crystal	symmetry	case	experiment	functional	result
InAl₄P₂As₃	#44	lattice parameters set to InGa₄P₂As₃ values	-	HSE	calculated minimum direct band gap 1.657 eV
Zr₈C₄N	#115	-	-	SevenNet-l3i5 (machine-learned potential)	VRH shear modulus G 84.64 GPa; Young's modulus (Voigt–Reuss–Hill average) 217.2 GPa; elastic tensor component C11 349.8 GPa; elastic tensor component C12 90.02 GPa; elastic tensor component C13 93.87 GPa; elastic tensor component C33 257.9 GPa
Ca2SnO4	Pbam	-1.5% biaxial strain in the (010) plane	unstrained Ca2SnO4 (Pbam): volume 13.02 Å³/atom (diffraction)	r²SCAN	atomic volume 12.9 A^3/atom
CuCdZn₂O₄	#156	-	-	r²SCAN	calculated VBM–CBM gap 0.00 eV